GGA-PBE run on trigonal ordered Zr0.5Ti0.5N (P-3m1), 4:4 superlattice finished: density = 6.359 g/cm³, mean distance to the nearest neighbour = 2.213 Å, lattice constant a = 3.076 Å, lattice constant c = 21.30 Å, mean distance from Zr to its 6 nearest neighbours = 2.260 Å, mean distance from Ti to its 6 nearest neighbours = 2.180 Å
GGA-PBEsol run on tetragonal Sn2Ge2SeSTe2 (P4mm), 1:1 superlattice finished: density = 5.891 g/cm³, mean distance to the nearest neighbour = 2.732 Å, lattice constant a = 4.146 Å, lattice constant c = 12.28 Å, mean distance from Se to its nearest neighbour = 2.588 Å, mean distance from S to its nearest neighbour = 2.441 Å
GGA-PBEsol run on monoclinic ordered Sn0.25Ge0.75Se (Cm) finished: density = 5.899 g/cm³, mean distance to the nearest neighbour = 2.695 Å, lattice constant a = 7.036 Å, lattice constant b = 3.983 Å, lattice constant c = 13.35 Å, β of the conventional cell = 100.8 °
r2SCAN+rVV10 run on orthorhombic NbMoSSe3 (Pmm2) finished: density = 6.097 g/cm³, mean distance to the nearest neighbour = 2.503 Å, lattice constant a = 3.363 Å, lattice constant b = 12.75 Å, lattice constant c = 5.817 Å, mean distance from Mo to its 6 nearest neighbours = 2.521 Å
GGA-PBE run on monoclinic ZrTaGe2Si2 (C2), 1:1 superlattice finished: density = 7.993 g/cm³, mean distance to the nearest neighbour = 2.647 Å, lattice constant a = 5.068 Å, lattice constant b = 8.695 Å, lattice constant c = 5.130 Å, β of the conventional cell = 119.5 °
r2SCAN meta-GGA run on tetragonal LiAl3 (I4/mmm) finished: density = 2.286 g/cm³, mean distance to the nearest neighbour = 2.822 Å, lattice constant a = 4.008 Å, lattice constant c = 7.949 Å, mean distance from Al to its 12 nearest neighbours = 2.826 Å
GGA-PBE run on hexagonal Y2In (P63/mmc) finished: density = 5.709 g/cm³, mean distance to the nearest neighbour = 3.202 Å, lattice constant a = 5.395 Å, lattice constant c = 6.753 Å, mean distance from Y to its 11 nearest neighbours = 3.454 Å; vs observed: a = 5.37, c = 6.79 Å (diffraction)
GGA-PBEsol run on tetragonal TiSnO4 (P-421m), 4:4 superlattice finished: density = 5.652 g/cm³, mean distance to the nearest neighbour = 1.976 Å, lattice constant a = 4.681 Å, lattice constant c = 12.37 Å, mean distance from Ti to its 6 nearest neighbours = 1.968 Å, mean distance from Sn to its 6 nearest neighbours = 2.064 Å